{"compound": "Ba2SnTiO6", "space_group": "Amm2", "method": "PBE", "volume [Å³ per atom]": 14.1}
{"compound": "Sc2InAl3N6", "space_group": "Cm", "system": "-3% biaxial strain in the (001) plane", "method": "r2SCAN", "hole mass (harmonic mean over directions) [m_e]": 0.883, "energy relative to the unstrained cell [meV/atom]": 26.43, "mean in-plane stress, positive in tension [GPa]": -13.39}
{"compound": "B2NP", "space_group": "Cmm2", "method": "r2SCAN+D3(BJ)", "hole mass (harmonic mean over directions) [m_e]": 0.499}
{"compound": "H2TeO4", "space_group": "P212121", "system": "-1.5% biaxial strain in the (001) plane", "method": "r2SCAN+D3(BJ)", "electron effective mass [electron masses]": 0.56}
{"compound": "rock-salt BaSe", "space_group": "Fm-3m", "system": "at 0.5 GPa", "method": "PBEsol", "lattice constant a [Å]": 6.524, "density [g/cm³]": 5.175, "mean distance to the nearest neighbour [Å]": 3.262, "shortest distance from Se to its first shell of neighbours [Å]": 3.262, "longest distance from Se to its first shell of neighbours [Å]": 3.262, "change in volume [%]": -1.189, "experiment": "BaSe (Fm-3m) at ambient pressure: a = 6.59 Å (powder, X-ray diffraction); BaSe (cubic, Fm-3m) at ambient pressure: density 5.02 g/cm³ (298 K)"}
{"compound": "ordered Ge0.5Si0.5O2", "space_group": "Cc", "system": "+2% biaxial strain parallel to (100)", "method": "BLYP", "volume [Å³ per atom]": 16.0}
{"compound": "C11b Hf2Cu", "system": "at the lattice parameters of Hf2Pd", "method": "PBE", "lowest optical phonon at the zone centre (negative if imaginary) [cm⁻¹]": 110.2}
{"compound": "LuGa2AlO6", "space_group": "R3", "method": "PW91", "remark": "doubtful: it includes the strain energy of another functional's geometry", "formation energy [eV per atom]": -2.50}
{"compound": "Fe6Co5Pd", "space_group": "Pmmm", "method": "PBEsol", "density [g/cm³]": 8.951, "mean distance to the nearest neighbour [Å]": 2.427, "lattice constant a [Å]": 2.799, "lattice constant b [Å]": 5.682, "lattice constant c [Å]": 8.588, "mean distance from the Pd site to its 8 nearest neighbours [Å]": 2.560}
{"compound": "Sn2GeSiO8", "space_group": "Pmmm", "system": "shear strain of +4.5% between the [010] and [100] directions", "method": "PBEsol", "mean distance to the nearest neighbour [Å]": 1.901, "shortest distance from O to its first shell of neighbours [Å]": 1.811, "longest distance from O to its first shell of neighbours [Å]": 2.064}
{"compound": "CdMg4O5", "space_group": "I-4m2", "system": "+1.6% biaxial strain in the (001) plane, other dimensions held", "method": "B3LYP", "calculated band gap [eV]": 3.67}
{"compound": "Pb2SnTiO6", "space_group": "P4/mmm", "system": "pressurized to 12 GPa", "method": "PBE", "calculated smallest direct gap [eV]": 2.485}
{"compound": "hexagonal rubidium antimonide", "system": "uniaxial [1-100] strain of -3%", "method": "MACE-MPA-0 (machine-learned potential)", "lowest optical phonon at the zone centre (negative if imaginary) [cm⁻¹]": 27.95}
{"compound": "Ti7IrSi8", "space_group": "Pm", "method": "PBEsol", "calculated band gap [eV]": 0.00}
{"compound": "MoC", "space_group": "P63/mmc", "method": "PBE", "formation energy [eV per atom]": -0.04, "experiment": "MoC (phase not stated): formation enthalpy -8.368 kJ/mol (298 K)"}
{"compound": "HfNCl", "space_group": "R-3m", "system": "+1% biaxial strain in the (0001) plane", "method": "PBE+D3(BJ)", "lattice constant a [Å]": 3.600, "lattice constant c [Å]": 27.36, "density [g/cm³]": 7.397, "mean distance to the nearest neighbour [Å]": 2.329, "shortest distance from Cl to its first shell of neighbours [Å]": 2.741, "longest distance from Cl to its first shell of neighbours [Å]": 3.041, "experiment": "unstrained HfNCl (R-3m): a = 3.577, c = 27.711 Å (single crystal, single-crystal X-ray diffraction)"}